PBEsol run on alpha-manganese arsenide [P6_3/mmc, No. 194] finished: magnetization M = 1.45 μB per atom [observed: saturation moment per atom = 1.7 μB (NiAs type, 0 K)]
r²SCAN run on WVTe4, sheet finished: magnetization M = 0.17 μB per atom
PBE run on Fe3Co2Mn [P-3m1] finished: magnetization M = 2.13 μB per atom
PBE run on Lu5Ni2In4 [Pbam] finished: magnetization M = 0.00 μB per atom
LDA run on tetragonal Mn2CsP2 [I4/mmm, No. 139] finished: magnetization M = 0.72 μB per atom
PBEsol run on L10 MnPd [P4/mmm] finished: magnetization M = 0.00 μB per atom
PBE run on monoclinic PtVCa2O6 [C2/m, No. 12] finished: magnetization M = 0.10 μB per atom
PBEsol run on monoclinic W2CoMnO8 [P2, No. 3] finished: magnetization M = 0.64 μB per atom
HSEsol run on VNbO4 [Cmmm] finished: magnetization M = 0.33 μB per atom
PBE run on RhCo [P-6m2] finished: magnetization M = 1.23 μB per atom
PBE run on rhombohedral Ni9YMg2 [R-3m, No. 166] finished: magnetization M = 0.00 μB per atom
PBE run on rhombohedral GaFeBi2O6 [R3, No. 146] finished: magnetization M = 0.50 μB per atom
PBEsol run on rhombohedral cobalt(II) oxide [R3m, No. 160], (0001) in-plane biaxial strain of -2% (remark: doubtful: the cell's symmetry or starting geometry may have kept it from a lower structure) finished: magnetization M = 0.00 μB per atom
r²SCAN run on hexagonal NiPtCo6 [P-6m2, No. 187] finished: magnetization M = 1.50 μB per atom
PBE run on fcc nickel finished: magnetization M = 0.65 μB per atom [observed: saturation moment per atom = 0.62 μB (experimental value quoted from the CRC Handbook)]
r²SCAN run on pyrochlore Mn2Y2O7 finished: magnetization M = 0.55 μB per atom [observed: saturation moment per atom = 0.4818 μB (powder, 5 K, magnetization versus field)]
PBE run on cubic iron(II) oxide [Fm-3m, No. 225] finished: magnetization M = 2.00 μB per atom
PBE+U run on hexagonal Eu4OBr6 [P6_3mc, No. 186] finished: magnetization M = 2.54 μB per atom
PBE run on CrNbN2 [R-3m] finished: magnetization M = 0.46 μB per atom
PBE run on orthorhombic Al4NiCo2Ir [Pmmm, No. 47], -2.25% equibiaxial strain in (001), other strain components zero finished: magnetization M = 0.05 μB per atom
r²SCAN run on MnBr2 [C2/m], at 1.5 GPa finished: magnetization M = 0.00 μB per atom
PW91 run on rhombohedral ZnMn3O4 [R-3m, No. 166] finished: magnetization M = 1.77 μB per atom
LDA run on orthorhombic Mn3O2F4 [Pmn2_1, No. 31] finished: magnetization M = 1.44 μB per atom
PBEsol run on rhombohedral FeBi2LaO6 [R3, No. 146], at p = 15 GPa finished: magnetization M = 0.50 μB per atom
LDA run on tetragonal Al5CoW2 [P4/mmm, No. 123] finished: magnetization M = 0.19 μB per atom
PBE run on Na4RuIrO6 [C2], +1.5% uniaxial strain along [100] finished: magnetization M = 0.25 μB per atom
PW91 run on cubic V4GeS8 [F-43m, No. 216] finished: magnetization M = 0.31 μB per atom
PBE run on orthorhombic Ni3Pt [Pmmm, No. 47], +2.4% uniaxial strain parallel to [010] finished: magnetization M = 0.56 μB per atom [observed: unstrained Ni0.75Pt0.25 (alloy): saturation moment per atom = 0.44 μB]
PBEsol run on monoclinic Co2RhAl [P2/m, No. 10], lattice parameters set to IrRhCo2 values finished: magnetization M = 0.88 μB per atom
r²SCAN run on orthorhombic Ni2PbO3 [Cmmm, No. 65] finished: magnetization M = 0.22 μB per atom
PW91 run on tetragonal Fe4AsP [P4mm, No. 99] finished: magnetization M = 0.00 μB per atom
PBE+U run on orthorhombic VPbY3O8 [Cmcm, No. 63] finished: magnetization M = 0.00 μB per atom